Simulation summary

We ran PBE on ordered Mg<sub>0.8</sub>Cd<sub>0.2</sub>O (No. 71) and found that its lattice constant a is 3.072 Å, its lattice constant b is 4.398 Å, its lattice constant c is 15.55 Å, its density is 4.577 g/cm³, its mean distance to the nearest neighbour is 2.122 Å and its shortest distance between two atoms is 2.080 Å.
When Hg-site Li (next to 3 S and 1 Te) in ordered HgS<sub>0.5</sub>Te<sub>0.5</sub> (No. 160) (sublattice concentration 1/14) is calculated with PET-MAD-S 1.6 (machine-learned potential), the substitution energy is -1.79 eV.
When Si substituting for P in HfPN3 (Amm2) (1 in 6) is calculated with PET-OMat-S (machine-learned potential), the substitution energy is -0.36 eV.
We ran PBEsol on a neutral Mn antisite on the Mg site (site 1 of 2) in Mg<sub>3</sub>Mn<sub>2</sub>O<sub>5</sub> (No. 12) (30-atom simulation cell) (remark: not the ground state) and found that its mean outward shift of the defect site's first shell of neighbours is 0.050 Å and its largest shift of a host atom is 0.066 Å.
When C49 titanium disilicide is calculated with r2SCAN, the volume is 14.2 Å³/atom. Experimentally, TiSi2 (Fddd) has a volume of 14.14 Å³/atom (diffraction).
When Ga<sub>6</sub>N<sub>2</sub>As<sub>3</sub>Sb (No. 8) is calculated with PBE, the volume is 20.0 Å³/atom.
We ran PBEsol on the (100) surface of Ga2AlP3 (I-4m2) (3.9 Å film) and found that its electron affinity is 3.76 eV.
We ran r2SCAN on Li2InGaO4 (P-3m1) (remark: doubtful: it includes the strain energy of another functional's geometry) and found that its formation energy is -1.83 eV/atom.
When CuNi<sub>3</sub> (No. 221) is calculated with EAM (force field), the bulk modulus is 180 GPa.
When a beta-zinc pyrovanadate(110) slab (5.0 Å thick layer) is calculated with HSE06, the computed band gap is 3.98 eV.
We ran r2SCAN on a PaSO(110) slab (No. 216) (8.4 Å thick layer) and found that its mean distance to the nearest neighbour is 2.291 Å, its distance between the film's outermost nuclei is 8.214 Å and its shortest distance between two atoms is 2.067 Å.
When a freestanding sheet of Cd<sub>2</sub>HgCl<sub>6</sub> (No. 12) (2-layer stack) is calculated with LDA, the cleavage energy is 0.15 J/m2.